Simulation summary

LDA gives In₄B₂As₃Sb₃ in P3m1 (remark: doubtful) a density of states within about 0.4 eV of the Fermi level of 0.190 states/eV per atom.

r2SCAN gives gallium oxide in R3m (biaxial ε∥ = -1.5%, (0001) plane) a lattice constant a of 3.104 Å, a lattice constant c of 18.08 Å, a density of 6.191 g/cm³, a mean distance to the nearest neighbour of 1.930 Å, a shortest distance from O to its first shell of neighbours of 1.793 Å and a longest distance from O to its first shell of neighbours of 2.060 Å. Measurements on unstrained Ga2O3 (α, R-3c) find a density of 6.48 g/cm³ (293 K).

r2SCAN gives TiBaAs₂ in P6₃/mmc (biaxial ε∥ = +2.4%, (0001) plane) a lattice constant a of 4.059 Å, a lattice constant c of 14.23 Å, a density of 5.479 g/cm³, a mean distance to the nearest neighbour of 2.827 Å, a shortest distance from As to its first shell of neighbours of 2.689 Å and a longest distance from As to its first shell of neighbours of 2.689 Å.

PET-MAD-S 1.6 (machine-learned potential) predicts that ordered Cs₀.₅Rb₀.₅AuBrF₂ in Cm has a volume of 27 Å³ per atom.

rVV10 predicts that ZnMnSe₂ in P-4m2 has a volume of 23 Å³ per atom.

r2SCAN gives Al₂Co₅La in I4/mmm a net magnetic moment of 0.6 μB per atom.

PET-OMat-S (machine-learned potential) predicts that MoTa₄Nb₃ in P4/mmm has a volume of 18 Å³ per atom.

MACE-MPA-0+D3(BJ) (machine-learned potential) predicts that MgGeN₂O₈ in C2/m (remark: doubtful: it relaxed to a cell whose proportions differ from the given one's by over 8%) has a volume of 10 Å³ per atom.

PBEsol on HSE06 bands with spin–orbit coupling predicts that ordered Mg₀.₅Zn₀.₅Se in P-4m2 (biaxial ε∥ = +0.75%, (001) plane) has an electron mobility at 300 K (mean over directions) of 433.8 cm²/(V s), an electron mobility at 300 K (in the strained plane, on average) of 434.7 cm²/(V s), an electron mobility at 300 K (normal to the strained plane) of 432.1 cm²/(V s), a hole mobility at 300 K (mean over directions) of 31.25 cm²/(V s), a hole mobility at 300 K (in the strained plane, on average) of 29.84 cm²/(V s) and a hole mobility at 300 K (normal to the strained plane) of 34.06 cm²/(V s).

HSE06 predicts that Sc4PAsBi2 in P2/m has a formation energy of -1.2 eV per atom.

LAK gives CdLa2PbO6 in R3 (remark: doubtful) a hole mass (harmonic mean over directions) of 2.026 m_e.

r2SCAN+SOC gives Ru2RhNiAl4 in Pmm2 (-2% uniaxial strain along [100]) an energy relative to the unstrained cell of 4.793 meV/atom and a uniaxial stress, positive in tension of -5.977 GPa.

PBEsol predicts that Ni₃Cu₃Li₂ in Fmmm (remark: doubtful: the cell and its end members may not have kept one structure) has an energy of mixing from LiCu3 and LiNi3 in the Pm-3m structure of 6.480 meV/atom.

r2SCAN gives FeSi in Pm-3m (+1% biaxial strain in the (001) plane) (remark: without LO-TO splitting) a highest zone-center phonon frequency of 326 cm⁻¹. In the lab, unstrained FeSi (cubic B20, P213) shows a highest zone-centre phonon of 436 cm⁻¹ (Raman scattering).

SevenNet-0 (machine-learned potential) gives PtPdSr₂O₆ in P312 a shear modulus (Hill average) of 29.66 GPa, a Young's modulus (Hill average) of 79.67 GPa, a highest zone-centre vibration of the computed cell of 582.8 cm⁻¹, an energy of mixing from SrPdO3 and SrPtO3 in the P6322 structure of -4.474 meV/atom, a Poisson's ratio (Hill average) of 0.343 and a longitudinal speed of sound in a polycrystal of 4.560 km/s.

MACE-MPA-0 (machine-learned potential) predicts that AlZn₃ in R-3m (remark: without LO-TO splitting) has a highest zone-center phonon frequency of 228 cm⁻¹.

LDA gives AlAuHf in F-43m a Poisson's ratio (Hill average) of 0.302, a longitudinal speed of sound in a polycrystal of 4.521 km/s, a transverse speed of sound in a polycrystal of 2.409 km/s and an elastic Debye temperature of 297.2 K.

r2SCAN gives moissanite-6H (silicon carbide) (under 7.5 GPa pressure) a lattice constant a of 3.046 Å, a lattice constant c of 14.95 Å, a density of 3.326 g/cm³, a mean distance to the nearest neighbour of 1.865 Å, a shortest distance from Si to its first shell of neighbours of 1.864 Å and a longest distance from Si to its first shell of neighbours of 1.873 Å. Experiment gives SiC (6H, P63mc) at ambient pressure a = 3.08, c = 15.12 Å (298 K). Experiment gives SiC (α (6H), P63mc) at ambient pressure a density of 3.2 g/cm³.

r2SCAN+SOC gives BiLiSr in P-6m2 a theoretical band gap of 0.0 eV.

r2SCAN-L predicts that mercury telluride in F-43m has a formation energy of -0.1 eV per atom. In experiments on HgTe (F-43m), the formation enthalpy is -33.9 kJ/mol, or -0.176 eV/atom (298 K).

r2SCAN gives ordered GeS₀.₂Te₀.₈ in R3m (remark: doubtful: two programs disagree under PBEsol) a volume of 35 Å³ per atom.

RPA@r2SCAN gives TlV₂ in I4/mmm a formation energy of 0.2 eV per atom.

r2SCAN predicts that ordered AlAs₀.₆Sb₀.₄ in Imm2 (biaxial ε∥ = +1%, (001) plane) has a lowest optical phonon at the zone centre (negative if imaginary) of 64.32 cm⁻¹, a mean lattice thermal conductivity at 300 K of 36.56 W/(m K) and a mean lattice thermal conductivity at 300 K with a single isotope of each element of 37.26 W/(m K).

rMS-RPBEl predicts that CuRhTi in C2/c (biaxial ε∥ = +4.5%, (010) plane) has a volume of 15 Å³ per atom.